[r2SCAN+D4] orthorhombic AuTe2Br (#63): V/N = 29.2 Å³ per atom
[r2SCAN+rVV10] Hg2O (C2/c): V/N = 19.0 Å³ per atom
[r2SCAN+rVV10] orthorhombic lead oxide PbO (#72): V/N = 19.3 Å³ per atom [lab value: PbO (P4/nmm): volume 19.64 Å³/atom (2 K, diffraction)]
[r²SCAN] sylvanite (AgAuTe4): V/N = 29.4 Å³ per atom [lab value: volume 27.81 Å³/atom (diffraction)]